crystal & symmetry & measured & functional & remark & formation energy per atom [eV/atom] \\
\hline
Sc3AuGa3Ge2 & P-62m & - & DFT (r2SCAN) & - & -0.65 \\
F6 Os1 Sr1 & No. 148 & - & hybrid DFT (HSE06) & - & -2.66 \\
As1 Hf1 Sc1 & No. 129 & - & PET-OMAD-S (machine-learned potential) & - & -0.94 \\
Cl2 H8 Hg1 N4 & No. 12 & - & PET-OMat-S+D3(BJ) (machine-learned potential) & - & -0.39 \\
PdCu & Pnma & PdCu (Pm-3m): formation enthalpy -25.3 kJ/mol & PET-OMat-S (machine-learned potential) & - & -0.11 \\
Y3PdZn2 & P4/mmm & - & DFT (LDA) & doubtful: it includes the strain energy of another functional's geometry & -0.48 \\
Ga1 In2 Sb3 & No. 15 & - & DFT (PBEsol) & - & 0.02 \\
Be1 Pb1 Se3 Zn1 & No. 156 & - & DFT (LDA) & doubtful: it includes the strain energy of another functional's geometry & -0.46 \\
SnTe2 & P63mc & - & rev-vdW-DF2 & - & -0.12 \\
Ni2B3 & P63/mmc & - & DFT (PBEsol) & - & -0.02 \\
Ag6 As1 P1 S6 & No. 146 & - & PET-OMAD-S (machine-learned potential) & - & -0.09 \\
Al1 Ga1 In4 N6 & No. 143 & - & DFT (LDA) & doubtful: it includes the strain energy of another functional's geometry & -0.48 \\
MoCu3 & Pm-3n & - & DFT (r2SCAN) & - & 0.52 \\
Ba1 C1 La1 & No. 129 & - & DFT (r2SCAN) & - & 0.06 \\
Bi3 La6 P1 S2 & No. 12 & - & PET-MAD-S 1.6 (machine-learned potential) & - & -1.75 \\
Al2 Hg4 Y3 & No. 12 & - & r²SCAN+SOC & doubtful: it includes the strain energy of another functional's geometry & -0.62 \\
TeO2Cl2 & Fdd2 & - & HSE06+D3(BJ) & - & -0.36 \\
As1 Ni1 Pt5 & No. 123 & - & SOGGA11 & - & -0.15 \\
Fe1 Pt5 V2 & No. 65 & - & MACE-MPA-0 (machine-learned potential) & - & -0.46 \\
As3 B2 In1 & No. 176 & - & PET-OMAD-S (machine-learned potential) & doubtful: it includes the strain energy of another functional's geometry & 0.50 \\
Ba2SrIn2As4 & C2/m & - & DFT (r2SCAN) & - & -1.06 \\
Cu3InS6 & Cmmm & - & DFT (LDA) & doubtful: it includes the strain energy of another functional's geometry & -0.19 \\
Ir10 Nb1 Ta1 & No. 12 & - & DFT (LDA) & doubtful: it includes the strain energy of another functional's geometry & -0.39 \\
Au2 La3 Pb4 & No. 12 & - & DFT (PBEsol) & - & -0.58 \\
Ir1 V2 & No. 227 & - & optB88-vdW & doubtful: it includes the strain energy of another functional's geometry & -0.32 \\
Ni12 Si7 Ti2 & No. 147 & - & DFT (PBEsol) & - & -0.65 \\
Co3 Mo1 Pt4 & No. 139 & - & r²SCAN-L & - & -0.10 \\
Br2 Cl4 Cs2 Te1 & No. 139 & - & DFT (LDA) & - & -1.51 \\
La3 N3 P2 Pt2 & No. 139 & - & MACE-MPA-0 (machine-learned potential) & - & -1.19 \\
Ge1 Ir2 P1 Y1 & No. 107 & - & vdW-DF2 & doubtful: it includes the strain energy of another functional's geometry & -0.54 \\
ZrSi & Cmmm & ZrSi (phase not stated): formation enthalpy -35.4 kcal/mol (298 K) & optB88-vdW & - & -0.52 \\
PdPtSi & P4/nmm & - & RPA@r²SCAN & - & -0.62 \\